Computed values

| compound | space group | case | method | remark | result | expt. |
|---|---|---|---|---|---|---|
| YTaN2O | Pmc21 | - | r2SCAN+D3(BJ) | - | energy of formation -2.25 eV per atom | - |
| auricupride (AuCu3) | - | Ca dopant on an Au site (CaAu), 1 in 8 | rev-vdW-DF2 | - | density of states within about 0.4 eV of the Fermi level 0.306 states/eV per atom | - |
| Ti5Ru2C3 | R-3m | neutral Ti vacancy (VTi) (site 3 of 3), 40-atom cell | DFT (r2SCAN) | - | mean outward shift of the defect site's first shell of neighbours 0.071 Å; largest shift of a host atom 0.203 Å | - |
| Mg5CuZn4 | P4/mmm | neutral Mg vacancy (VMg) (site 3 of 3), 40-atom cell | DFT (r2SCAN) | - | density of states within about 0.4 eV of the Fermi level 0.301 states/eV per atom | - |
| CdZn2Te3 | Cmc21 | - | PET-OMat-S (machine-learned potential) | - | bulk modulus 40 GPa | - |
| Hf2IrAl3 | R-3m | - | DFT (LDA) | - | density of states within about 0.4 eV of the Fermi level 0.662 states/eV per atom | - |
| Sc4InGeC2(11-20) slab | P-6m2 | 8.2 Å film | DFT (LDA) | doubtful | density of states within about 0.2 eV of the Fermi level 0.455 states/eV per atom | - |
| Y3Zn9Al2 | C2/m | Ge dopant on an Al site (GeAl), 1 in 4 | PET-OMAD-S (machine-learned potential) | - | substitution energy -0.01 eV | - |
| TbNi2P2(1 0 0) slab | I4/mmm | 7.7 Å film | hybrid DFT (HSE06) | - | calculated band gap 0.00 eV | - |
| YCuPbS3 | Pnma | Sb dopant on a Pb site (SbPb), 1 in 8 | PBEsol0 | doubtful: the cells may differ in a second way, such as a distortion that only some of them made, so their differences needn't come from the stated change | calculated widest gap near the Fermi level 1.837 eV; calculated gap between filled and empty levels 1.837 eV | - |
| YCu4(0 0 1) slab | I4/mmm | 4.4 Å film | DFT (r2SCAN) | doubtful | density of states within about 0.2 eV of the Fermi level 0.576 states/eV per atom | - |
| CrTiSiN(11-20) slab | R3m | 7.2 Å film | hybrid DFT (HSE06) | - | net moment 0.67 μB per atom | - |
| Ca3Ag4Al7 | P-1 | - | HSE03 | - | density of states within about 0.4 eV of the Fermi level 0.330 states/eV per atom | - |
| ordered In0.25Ga0.75As | Pm | neutral antisite As on the In sublattice (AsIn), 32-atom cell, from the pure elements | DFT (LDA) | doubtful: it includes the strain energy of another functional's geometry | defect formation energy 1.57 eV | - |
| CsK2OsO4 | I-4m2 | - | DFT (r2SCAN) | - | lattice constant a 6.435 Å; lattice constant c 7.675 Å | - |
| Nb18SeS17 | R3m | - | SCAN+rVV10 | - | density of states within about 0.4 eV of the Fermi level 0.585 states/eV per atom | - |
| RhNi3 | Pm-3m | - | DFT (LDA) | - | density of states within about 0.2 eV of the Fermi level 1.932 states/eV per atom; mean Fermi velocity 2.214 10⁵ m/s; spin polarisation near the Fermi level -29.38 %; largest spin moment on one atom 0.534 μB | - |
| Cs2BrClF2 | I4mm | neutral Cs vacancy (VCs) (site 1 of 2), 30-atom cell | hybrid DFT (HSE06) | - | net spin moment of the cell 1 μB | - |
| ScGe2(1 0 0) slab | Cmcm | 5.8 Å film | DFT (r2SCAN) | - | calculated band gap 0.00 eV | bulk ScGe2 (Cmcm): band gap = 0 eV (a metal, no gap) |
| NiAsO4(1 0 0) slab | I41md | 9.3 Å film | DFT (PBEsol) | - | surface energy 0.65 J/m² | - |
| Cd2HgTe3 | Pmn21 | - | hybrid DFT (HSE06) | - | energy of formation -0.49 eV per atom | - |
| Ta5Mo4(1 0 0) slab | I4/mmm | 14.5 Å film | hybrid DFT (HSE06) | doubtful: it includes the strain energy of another functional's geometry | surface energy 3.72 J/m² | - |
| In2SnS5 | P1 | - | DD-RSH-CAM | - | calculated widest gap near the Fermi level 3.206 eV; calculated gap between filled and empty levels 3.206 eV | - |
| In2CrO6 | I-42m | - | PET-MAD-S 1.6 (machine-learned potential) | - | volume 12.2 Å³ per atom | - |